| crystal | space group | system | experiment | functional | remark | highest phonon wavenumber at q = 0 (without LO–TO splitting) [cm^-1] |
|---|---|---|---|---|---|---|
| Pd3Zn | Pm-3m | +1.5% biaxial strain in the (001) plane, other dimensions held | - | r2SCAN | without LO-TO splitting | 207 |
| CsLuS2 | P63/mmc | - | - | PBEsol | without LO-TO splitting | 284 |
| CsTlCaBrI$_3$ | Imm2 | - | - | r2SCAN | without LO-TO splitting | 228 |
| LaIrGe$_2$Sn | I4mm | - | - | rev-vdW-DF2 | without LO-TO splitting | 240 |
| Cd$_2$Be$_2$S$_3$Se | R3m | - | - | r2SCAN | without LO-TO splitting | 614 |
| Cs2SrZnI2Br4 | I4/mmm | - | - | MACE-MPA-0 (machine-learned potential) | without LO-TO splitting | 158 |
| Sc$_4$Se$_3$SCl$_4$ | Fmm2 | (001) in-plane biaxial strain of +2% | - | SevenNet-l3i5+D3(BJ) (machine-learned potential) | without LO-TO splitting | 306 |
| BaBeSiO$_4$ | Cm | - | - | PBEsol | without LO-TO splitting | 953 |
| iron chromium sulfide (FeCr$_2$S$_4$) | C2/m | (001) in-plane biaxial strain of -0.8% | unstrained FeCr2S4 (cubic spinel, Fd-3m): highest zone-centre phonon 380 cm⁻¹ (single crystal, FIR reflectivity) | r2SCAN | without LO-TO splitting | 450 |
| Hf$_2$WSe$_2$Te$_4$ | P3m1 | - | - | r²SCAN+rVV10 | without LO-TO splitting | 229 |
| chalcopyrite ZnSnP$_2$ | - | +1.6% [001] uniaxial strain, lateral dimensions fixed | - | HSE06 | without LO-TO splitting | 354 |
| potassium niobium fluoride (KNbF$_6$) | Fm$\bar{3}$m | - | - | PBEsol | without LO-TO splitting | 671 |
| intermetallic SrAg$_5$ | F$\bar{4}$3m | - | - | HSE06 | without LO-TO splitting | 201 |
| NaTaOCl4 | C2 | - | - | HSE06+D3(BJ) | without LO-TO splitting | 559 |
| VTe2 | P-6m2 | - | - | rVV10 | without LO-TO splitting | 273 |
| CO$_2$ | Pnma | at 3 GPa | CO2 (alpha-CO2 (cubic), Pa-3): highest zone-centre phonon 2344 cm⁻¹ (film, 65 K, infrared transmission spectroscopy) | rVV10 | without LO-TO splitting | 2335 |
| intermetallic Ta$_2$RhPd | P4/mmm | - | - | HSE06 | without LO-TO splitting | 201 |
| strontium vanadium fluoride (SrVF$_6$) | R$\bar{3}$m | - | - | SevenNet-l3i5+D3(BJ) (machine-learned potential) | without LO-TO splitting | 584 |
| ordered In$_{0.5}$Ga$_{0.5}$Se | P3m1 | at 1 GPa | - | HSE06+D3 | without LO-TO splitting | 277 |
| Mg3RhAl3Si2 | P-62m | - | - | PET-OMat-S (machine-learned potential) | without LO-TO splitting | 329 |
| hafnium nickel silicide (HfNi$_2$Si$_2$) | I4/mmm | in the TiNi$_2$Si$_2$ lattice | - | HISS | without LO-TO splitting | 552 |
| rhombohedral S | - | - | highest zone-centre phonon 471 cm⁻¹ (183 K, Raman) | HSE06+D3 | without LO-TO splitting | 498 |
| Cs2BiOF5 | I4mm | - | - | PBEsol | without LO-TO splitting | 671 |
| VAgGa2 | P4/mmm | - | - | PET-OMAD-S (machine-learned potential) | without LO-TO splitting | 257 |